First-principles data

| formula | space group | case | theory | volume [Å³ per atom] | measured |
|---|---|---|---|---|---|
| cubic Zr3As4 | I-43d | - | PBEsol | 18.8 | - |
| Ni2AuGa | P4/mmm | +1.2% biaxial strain in the (001) plane | HSE06 | 13.1 | - |
| orthorhombic GaP | Cmc2_1 | - | LDA | 20.1 | GaP (F-43m): volume 20.24 Å³/atom (diffraction) |
| tetragonal AgGaSiSe4 | I-4 | - | HSE06 | 25.0 | - |
| CdSn2Te2Se | C2 | - | r2SCAN | 29.4 | - |
| chalcopyrite MgSiN2 | I-42d | +3% uniaxial deformation along [110] | GAM | 10.8 | - |
| orthorhombic Mn2SiSe4 | Cmmm | - | r2SCAN+rVV10 | 21.1 | - |
| monoclinic Li2ScBiTe4 | P2/m | - | PBEsol | 26.9 | - |
| tetragonal CdPdAu6 | I4/mmm | - | HSE06 | 17.5 | - |
| hexagonal Ga2Sb | P6_3/mmc | - | SevenNet-l3i5 (machine-learned potential) | 23.0 | - |
| trigonal BaCaZn2Sn2 | P-3m1 | - | BEEF-vdW | 28.8 | - |
| triclinic AgCuZnSiTeSe3 | P1 | - | HSE06 | 24.3 | - |